{"formula": "ordered RhCd₀.₅Hg₁.₅", "sg": "Cmmm", "xc": "r2SCAN meta-GGA", "volume per atom [Å3/atom]": 18}
{"formula": "Cd5S2Se2Te", "sg": "R3m", "xc": "PET-MAD-S 1.6 (machine-learned potential)", "remark": "without LO-TO splitting", "highest phonon wavenumber at q = 0 (without LO–TO splitting) [cm⁻¹]": 284}
{"formula": "Be₂CdZnSe₄", "sg": "P3m1", "xc": "r2SCAN+D3(BJ)-ATM", "wavenumber of the lowest-lying optical phonon at the Brillouin zone centre (negative if imaginary) [cm⁻¹]": 33.24, "mean high-frequency relative permittivity": 6.030, "static refractive index n(0) averaged over directions": 2.456}
{"formula": "TiAs", "sg": "P63/mmc", "case": "at 5 GPa", "xc": "r2SCAN-L", "DOS near EF (about ±0.2 eV) [states/eV per atom]": 0.470}
{"formula": "ScAuGaAl₄", "sg": "P4/mmm", "xc": "HSE06 hybrid DFT", "bulk modulus K [GPa]": 91}
{"formula": "VTa₂N₃", "sg": "R32", "case": "lattice fixed to that of VW₂N₃", "xc": "DFT-LDA", "calculated VBM–CBM gap [eV]": 0.0}
{"formula": "Cu₂SbTe", "sg": "P6̄m2", "xc": "r2SCAN meta-GGA", "e-ph resistivity at 300 K (I ∥ ab) [μΩ-cm]": 16.13, "phonon-limited electrical resistivity ρc at 300 K [μΩ-cm]": 13.33, "electron-phonon coupling constant λ": 0.629, "electron mean free path (EMFP) at 300 K [nm]": 6.564}
{"formula": "ZrCoNiSi₂", "sg": "I4̄m2", "case": "uniaxial strain ∥ [001]: -2%", "xc": "PET-OMat-S (machine-learned potential)", "volume per atom [Å3/atom]": 14}
{"formula": "ordered CuBr₁.₅Cl₀.₅", "sg": "Pm", "case": "lattice fixed to that of Ag₂Br₃Cl", "xc": "BEEF-vdW", "remark": "doubtful: it relaxed to a cell whose proportions differ from the given one's by over 8%", "DOS near EF (about ±0.2 eV) [states/eV per atom]": 0.491, "spin polarization near EF [%]": -8.87, "largest single-site spin moment (m_max) [Bohr magnetons]": 0.411}
{"formula": "ScCuSn", "sg": "P6₃mc", "case": "lattice fixed to that of ScPtSn", "xc": "optPBE-vdW", "DOS near EF (about ±0.2 eV) [states/eV per atom]": 0.227}
{"formula": "Ta₂Mo₄CrWN₄", "sg": "I4mm", "xc": "DFT (PBEsol)", "Hill-averaged Poisson ratio": 0.278, "vL (polycrystal) [km/s]": 6.588, "transverse acoustic velocity vT in polycrystalline form [km/s]": 3.651, "elastic Debye temperature θD [K]": 532.5}
{"formula": "Ca₂AuCu", "sg": "P4/mmm", "xc": "DFT (PBEsol)", "wavenumber of the lowest-lying optical phonon at the Brillouin zone centre (negative if imaginary) [cm⁻¹]": 29.96, "e-ph resistivity at 300 K (I ∥ ab) [μΩ-cm]": 12.10, "phonon-limited electrical resistivity ρc at 300 K [μΩ-cm]": 12.14, "electron-phonon coupling constant λ": 0.403, "electron mean free path (EMFP) at 300 K [nm]": 7.819}
{"formula": "Mg₅CdO₆", "sg": "Amm2", "xc": "r2SCAN meta-GGA", "formation energy [eV per atom]": -2.6}
{"formula": "Ba₃Y₄O₉", "sg": "R3", "xc": "MACE-MPA-0 (machine-learned potential)", "volume per atom [Å3/atom]": 18}
{"formula": "Y₂Ag₂Te", "sg": "P6̄m2", "xc": "r2SCAN meta-GGA", "volume per atom [Å3/atom]": 27}
{"formula": "Co₂Cu₅Ni", "sg": "P2/m", "xc": "r2SCAN meta-GGA", "mixing energy relative to CoNi₃ and CoCu₃ in the R3̄m structure [meV atom⁻¹]": 19.00, "Hill-averaged Poisson ratio": 0.328, "vL (polycrystal) [km/s]": 5.453, "transverse acoustic velocity vT in polycrystalline form [km/s]": 2.758, "elastic Debye temperature θD [K]": 411.5}
{"formula": "ZnSe", "sg": "Fm3̄m", "case": "+3% biaxial strain in (001), no Poisson relaxation", "xc": "HSE06 hybrid DFT", "calculated VBM–CBM gap [eV]": 0.0, "experimental value": "unstrained ZnSe (F-43m): band gap 2.8 eV (0 K)"}
{"formula": "TiSi2-type TiGe₂", "case": "uniaxial strain ∥ [001]: -1%", "xc": "r2SCAN meta-GGA", "lattice constant a [Å]": 5.062, "cell parameter along the b axis [Å]": 8.638, "lattice parameter c [Å]": 8.645, "volumetric mass density [g/cm³]": 6.787, "mean NN distance [Å]": 2.600, "d_min(Ti–first shell) [Å]": 2.600, "experimental value": "TiGe2 (Fddd): a = 8.611, b = 5.031, c = 8.789 Å (powder XRD, on the paper's own axes); unstrained TiGe2 (TiSi2 type, Fddd): density 6.69 g/cm³ (X-ray)"}
{"formula": "Al₃Co₂", "sg": "P3̄m1", "xc": "DFT (PBEsol)", "remark": "without LO-TO splitting", "highest phonon wavenumber at q = 0 (without LO–TO splitting) [cm⁻¹]": 391}
{"formula": "RuGa₂Al₆", "sg": "P6̄2m", "xc": "r2SCAN meta-GGA", "volume per atom [Å3/atom]": 16}
{"formula": "Sr₂Pd₂FeRuGe₄", "sg": "C222", "xc": "DFT (PBEsol)", "volume per atom [Å3/atom]": 19}
{"formula": "PtGe₂", "sg": "Fm3̄m", "case": "lattice fixed to that of PtSn₂", "xc": "HSE03", "remark": "without LO-TO splitting", "highest phonon wavenumber at q = 0 (without LO–TO splitting) [cm⁻¹]": 81}
{"formula": "SiO₂", "sg": "P2₁/c", "xc": "non-SCC DFTB (tight binding)", "volume per atom [Å3/atom]": 13, "experimental value": "SiO2 (P3221): volume 12.55 Å³/atom (diffraction)"}
{"formula": "FrNa₂AsSe₄", "sg": "I4̄2m", "xc": "DFT (PBEsol)", "bulk modulus K [GPa]": 19}